Calculated properties

NiIn (space group P6/mmm) by BEEF-vdW => mass density 7.97 g/cm^3, electronic DOS g(EF) 0.51 per eV per atom
AgSnF6 (space group I4/mmm) by DFT (r2SCAN) => max. atomic moment 0.62 μB, Js 0.00 T, energetic preference for ferromagnetism over the lowest-lying alternative ordering -10.1 meV per magnetic atom
Sc3Al (space group Pm-3m) by DFT-PBE => mass density 3.10 g/cm^3, ΔE vs. competing phases 20 meV/atom, cohesive energy per atom 4.20 eV per atom, electronic DOS g(EF) 1.41 per eV per atom
RbLiZrF6 (space group Cmcm) by DFT (r2SCAN) => mass density 3.55 g/cm^3, ΔE vs. competing phases 69 meV/atom, cohesive energy per atom 5.10 eV per atom
BaIn2Po4 (space group Cccm) by DFT (r2SCAN) => magnetic moment per atom 0.00 Bohr magnetons per atom
MnCo3 (space group R-3m) by DFT (r2SCAN) => magnetic moment per atom 2.27 Bohr magnetons per atom [experiment: Co0.75Mn0.25 (alloy, Fm-3m): saturation moment per atom = 0.5 μB (magnetisation)]
CsInTe2 (space group I4/mcm) by r2SCAN+rVV10 => calculated electronic band gap 1.49 eV [experiment: band gap = 2.16 eV]
W2O3F6 (space group C2) by r2SCAN+U+rVV10 => E_form -2.61 eV per atom
RbScHf2O6 (space group P3m1) by G₀W₀@r2SCAN (with r2SCAN's spin-orbit coupling added) => calculated minimum direct band gap (G0W0+SOC) 5.85 eV, calculated direct QP gap minus fundamental QP gap (G_0W_0, SOC included) 0.02 eV
Na2PdC2 (space group P-3m1) by r2SCAN+rVV10 => bulk elastic modulus 51 GPa
CrO(OH) (space group R3m) by r2SCAN+U => calculated electronic band gap 3.30 eV [experiment: CrO(OH) (phase not stated): optical gap = 3.0 eV (n-type inner layer of passive film on Cr, pH 8.5 buffer, photocurrent spectroscopy)]
KCuIn2Se4 (space group Cc) by hybrid DFT (HSE06) => calculated electronic band gap 1.67 eV